Computed values

Compound & Symmetry & Case & Functional & Remark & Result & expt. \\
\hline
MgSnO2 & P4mm & - & rev-vdW-DF2 & - & calculated band gap 1.4 eV & - \\
Y3CCl5 & P-62m & - & r2SCAN & - & volume 24 Å3/atom & - \\
Cd2SSe & P3m1 & - & HSE06@PBE & - & calculated minimum direct energy gap 1.462 eV & - \\
zinc-blende NiO & F-43m & - & AM05 & - & calculated band gap 0.0 eV & NiO (rock-salt): band gap = 4.0 eV (approximate) \\
sodium bismuth sulfide & R-3m & [11-20] axis strained by +3%, remaining dimensions unchanged & r2SCAN & - & ΔE vs. the undeformed cell 6.062 meV/atom; uniaxial tensile stress (negative in compression) 2.636 GPa & - \\
WGe2SiO8 & P3m1 & - & MACE-MPA-0+D3(BJ) (machine-learned potential) & - & volume 22 Å3/atom & - \\
silica & Pccn & under biaxial strain of +1% in the (100) plane & HSE06@PBE & - & calculated minimum direct energy gap 7.496 eV & unstrained SiO2 (P42/mnm): optical gap = 8.75 eV (single crystal, 290 K, optical absorption threshold) \\
VAu4 & I4/m & +2.4% biaxial strain in the (110) plane, other dimensions held & LDA & - & density of states within about 0.2 eV of the Fermi energy 1.016 states/eV per atom; spin polarization near the Fermi level 71.65 %; maximum spin magnetic moment on a single atom 1.909 Bohr magnetons; ΔE vs. the undeformed cell 21.04 meV/atom; ⟨σ∥⟩ (tension positive) 7.899 GPa & unstrained VAu4 (I4/m): ordered moment = 1 μB (for V, pulsed-field magnetization) \\
TiNb3Ru8Al4 & R-3m & -1.2% biaxial strain in the (0001) plane & PBEsol & - & lattice strain Δd/d0 of the (0001) planes 1.065 % & - \\
TaTi3Si3Ge & Pmm2 & under biaxial strain of +2.4% in the (001) plane & PBEsol & - & lattice parameter a 3.662 Å; b 4.527 Å; unit-cell parameter c 7.330 Å; mass per unit volume 6.580 g/cc; ⟨dNN⟩ 2.574 Å; minimum distance from Si to its nearest neighbors 2.555 Å & - \\
BaSrZr2O6 & Pmm2 & +2.4% uniaxial strain along [001] & rigid-ion Morse (force field) & doubtful & ΔE vs. the undeformed cell 8.506 meV/atom; uniaxial tensile stress (negative in compression) 7.445 GPa & - \\
Cs2ClBr & P4mm & - & rSCAN & - & calculated minimum direct energy gap 5.100 eV & - \\
HfVS4 & C2/m & opposite spins on successive (010) layers & PBE+D3(BJ) & - & volume 19 Å3/atom & - \\
Ba3CdTa2O9 & P-3m1 & +1.5% biaxial strain in the (0001) plane & PBE & - & hole effective mass mh* harmonically averaged over directions 1.436 m_e; ΔE vs. the undeformed cell 4.692 meV/atom; ⟨σ∥⟩ (tension positive) 3.463 GPa & - \\
TiSnS4 & P3m1 & at 1 GPa & PBE+D3(BJ) & - & relative volume variation -2.624 % & - \\
molybdenum disulfide & - & 2D sheet & PBE & - & lattice parameter a 3.179 Å; b 5.721 Å; ⟨dNN⟩ 2.418 Å; height difference Δz between the highest and lowest atoms 3.466 Å; minimum distance from Mo to its nearest neighbors 2.389 Å; longest Mo–X distance (X = first-shell neighbor) 2.772 Å & - \\
scheelite-type NaO4I & - & at p = 6 GPa & PW91 & - & calculated band gap 2.0 eV & - \\
Ga2TeSe & R3m & - & PET-OMAD-S+D3(BJ) (machine-learned potential) & - & volume 25 Å3/atom & - \\
ZnVF5 & C2/c & - & PBE+U & - & volume 13 Å3/atom & - \\
Hf4Al2CO & P-3m1 & - & SCAN & - & total density of states (TDOS) at EF 0.411 states/eV per atom & - \\
BiSbSTe2 & R3m & - & PET-OMat-S+D3(BJ) (machine-learned potential) & - & Hill shear modulus 16.81 GPa; polycrystalline Young's modulus (Hill) 44.09 GPa; elastic constant C11 66.95 GPa; elastic constant C12 27.84 GPa; elastic constant C13 28.97 GPa; elastic constant C33 49.13 GPa & - \\
Hg2ZnSTe2 & P3m1 & - & PET-OMat-S (machine-learned potential) & - & formation energy from the elements -0.2 eV atom⁻¹ & - \\
InLiO & P4/mmm & -0.75% biaxial strain in the (001) plane & LDA & - & volume 12 Å3/atom & - \\
BaAl2TiO6 & R32 & - & r2SCAN & - & mass per unit volume 5.177 g/cc; ⟨dNN⟩ 1.924 Å; lattice parameter a 5.284 Å; unit-cell parameter c 13.34 Å; Ba-site bond length averaged over the 3 nearest neighbours 2.458 Å & - \\
titanium carbide & Fm-3m & in the VC lattice & revPBE & - & νH 0.254; vL (polycrystal) 11.31 km/s; polycrystalline shear wave velocity 6.495 km/s; Debye temperature ΘD from the average sound velocity 1028 K & unstrained TiC (Fm-3m): longitudinal speed of sound = 10.03 km/s (298 K), transverse speed of sound = 6.1 km/s (ceramic, 96% dense, pulse-echo ultrasonic), Debye temperature = 841 K; unstrained TiC (cubic, Fm-3m): Poisson's ratio = 0.199 (polycrystal, 293 K) \\
ZrTa2WC4 & Cmmm & - & PBE & - & volume 11 Å3/atom & - \\
rock-salt CrN & Fm-3m & - & PBE & not the ground state & density of states within about 0.2 eV of the Fermi energy 1.218 states/eV per atom; mean Fermi speed 2.344 10⁵ m/s; spin polarization near the Fermi level 62.27 %; maximum spin magnetic moment on a single atom 1.891 Bohr magnetons & ordered moment = 2.4 μB (for Cr, in the orthorhombic phase below the Néel point, by neutron diffraction) \\
NaMgAs & P4/nmm & under biaxial strain of -1.5% in the (001) plane & PET-OMAD-S (machine-learned potential) & - & ΔE vs. the undeformed cell 2.466 meV/atom; ⟨σ∥⟩ (tension positive) -1.206 GPa & - \\
pre-perovskite PbTiO3 & I4/m & -1% uniaxial strain along [110] & MACE-MPA-0 (machine-learned potential) & - & ΔE vs. the undeformed cell 0.349 meV/atom; uniaxial tensile stress (negative in compression) -0.721 GPa & - \\
CoAgCu2 & R-3m & - & EAM (force field) & without LO-TO splitting & maximum zone-center phonon frequency (no LO-TO splitting) 267 cm^-1 & - \\
La2Lu2N3F3 & Pm & - & r2SCAN & - & minimum distance from La to its nearest neighbors 2.301 Å; longest La–X distance (X = first-shell neighbor) 2.744 Å & - \\
As4P3Br3 & - & 2D sheet & HSE06@PBE & - & calculated minimum direct energy gap 1.582 eV & - \\